Calculated properties

When unstrained SnO2 (P42/mnm) is measured, the volume is 11.91 Å³/atom (diffraction). rigid-ion Morse (force field) predicts that cassiterite (tin dioxide) (+0.5% uniaxial strain along [001]) has a mean atomic volume of 12.0 Å³/atom. Measurements on KLaO2 (R-3m) find a volume of 18.49 Å³/atom (diffraction). WC predicts that KLaO2 [#166] has a mean atomic volume of 18.3 Å³/atom.